Computed values

DFT (LDA) gives tetragonal SrZnIn₂Sn (#107) a N(E) within ~0.2 eV of E_F of 0.256 states/eV per atom.
GW (G0W0@PBE) predicts that hexagonal LiBaSb (#187) (at the lattice parameters of LiBaAs) has a calculated E_gap of 0.80 eV.
DFT-r2SCAN gives cubic Ba₂LaAsO₆ (#225) (remark: doubtful) a directionally averaged hole effective mass (harmonic mean) of 1.740 m_0.
r²SCAN+D3(BJ) predicts that monoclinic CdZn₂HgSeTe₃ (#8) (+2% (001) biaxial strain, out-of-plane dimension fixed) has a calculated smallest valence-to-conduction band gap at the same k-point of 0.693 eV.
DFT-r2SCAN gives tetragonal CdHgZn₂Se₄ (#82) a directionally averaged hole effective mass (harmonic mean) of 0.229 m_0, a frequency of the highest optical mode at Γ in the computed cell of 214.5 cm⁻¹ and a mixing energy relative to CdZnSe₂ and HgZnSe₂ in the I4̄2d structure of 0.310 meV atom⁻¹.
DFT (LDA) predicts that tetragonal ZnHgAl (#129) (remark: doubtful) has a N(E) within ~0.4 eV of E_F of 0.315 states/eV per atom.
DFT-PBEsol predicts that monoclinic RbTlSb₂S₄ (#5) has an electron band mass of 0.64 m_0.
DFT-PBEsol predicts that tetragonal Sc₃InN₄ (#139) (+2% uniaxial strain parallel to [001]) has a total energy per atom referenced to zero strain of 3.861 meV atom⁻¹ and a uniaxial tensile stress (negative in compression) of 5.362 GPa.
PET-OMat-S (machine-learned potential) gives Pt4Ag (R-3m) a mean atomic volume of 15.9 Å³ per atom.
SOGGA predicts that tetragonal LuNi₂Si₂ (#139) (+2% uniaxial strain parallel to [100]) has a N(E) within ~0.2 eV of E_F of 0.584 states/eV per atom, a total energy per atom referenced to zero strain of 3.185 meV atom⁻¹ and a uniaxial tensile stress (negative in compression) of 3.844 GPa.
DFT-r2SCAN gives tetragonal TaNbWMo (#99) an ab-plane electron-phonon resistivity at room temperature of 4.945 micro-ohm cm, a phonon-limited resistivity along the c axis at room temperature of 5.251 micro-ohm cm, an electron-phonon coupling parameter of 0.273 and an electronic mean free path ℓ at room temperature of 15.26 nm.
MACE-MPA-0 (machine-learned potential) predicts that rhombohedral AlSbO₃ (#160) has a ΔH_f of -2.18 eV atom⁻¹.
DFT-HSE06 predicts that orthorhombic In₂Ga₃As₂Sb₃ (#44) (remark: doubtful: the gap is so narrow that the bands may be inverted) has a directionally averaged hole effective mass (harmonic mean) of 0.056 m_0.
DFT-PBEsol gives MoCdInF6 (P312) an electron band mass of 0.69 m_0.
HSE12s gives Nb4Co5Ir3 (P2/m) a calculated E_gap of 0.00 eV.
vdW-DF2 predicts that orthorhombic GaAlB₂P₄ (#38) (remark: without LO-TO splitting) has a highest optical phonon frequency at Γ of 632 cm⁻¹.
PBE0 predicts that ZnSiN2 (R3m) (at 5 GPa) has a calculated smallest valence-to-conduction band gap at the same k-point of 2.954 eV.
DFT-PBEsol predicts that rhombohedral Ba₂LaRuO₆ (#148) (remark: not the ground state) has a mean atomic volume of 15.3 Å³ per atom. In experiments on Ba2LaRuO6 (P-1), the volume is 15.59 Å³/atom (diffraction).
PET-OMat-S (machine-learned potential) predicts that hexagonal WMoTiC₃ (#174) has a compression modulus of 299 GPa.
r²SCAN+rVV10 gives rhombohedral W₂TiSi₂C₅ (#160) (+1% uniaxial strain parallel to [0001]) a mean atomic volume of 11.9 Å³ per atom.
SevenNet-0 (machine-learned potential) gives tetragonal Pt₄Pd₃In (#139) a Hill shear modulus of 47.30 GPa, an E_VRH of 131.2 GPa, an elastic stiffness coefficient c11 of 231.5 GPa, an elastic stiffness coefficient c12 of 182.7 GPa, an elastic stiffness coefficient c13 of 173.2 GPa and an elastic stiffness coefficient c33 of 222.5 GPa.
MACE-MPA-0 (machine-learned potential) gives tetragonal Cu₄S₃O (#121) a mean atomic volume of 15.8 Å³ per atom.
DFT-PBEsol predicts that Ta2NbSn2 (P4/mbm) has a N(E) within ~0.2 eV of E_F of 0.631 states/eV per atom.
MACE-MPA-0 (machine-learned potential) predicts that BaSrSn2Se6 (Amm2) (remark: without LO-TO splitting) has a highest optical phonon frequency at Γ of 155 cm⁻¹.
SevenNet-l3i5 (machine-learned potential) predicts that MgCdCu4O6 (Pmm2) (remark: without LO-TO splitting) has a highest optical phonon frequency at Γ of 529 cm⁻¹.
DFT-HSE06 gives orthorhombic MoCrB₂ (#38) a ΔH_f of -0.25 eV atom⁻¹.
DFT (LDA) predicts that tetragonal NaAlSe₂ (#140) has a ΔH_f of -1.03 eV atom⁻¹.
DFT-r2SCAN predicts that Rb2BiSbO4 (C2) (-1.5% uniaxial strain along [100]) has a lattice constant a of 7.952 Å, a unit-cell edge length b of 8.792 Å, a c lattice constant of 5.781 Å, a ρ_calc of 5.567 g/cm3, a ⟨d_NN⟩ of 2.226 Å and a shortest Bi nearest-neighbour distance of 2.084 Å.
PET-MAD-S 1.6 (machine-learned potential) gives monoclinic MgSn₂ (#15) (remark: doubtful) a mean atomic volume of 24.7 Å³ per atom.
DFT-PBEsol gives rhombohedral MgCrF₆ (#148) a N(E) within ~0.2 eV of E_F of 0.875 states/eV per atom, a spin polarization near E_F of 100 % and a largest on-site spin moment of 1.698 Bohr magnetons.
HLE16 gives Sr3Ti2ZrO9 (P-3m1) (+2.4% biaxial strain in the (0001) plane) a calculated E_gap of 1.98 eV.
DFT-r2SCAN gives tetragonal TiAgAu (#107) (at the lattice parameters of TiPtAu) a magnetization M of 0.22 Bohr magnetons per atom.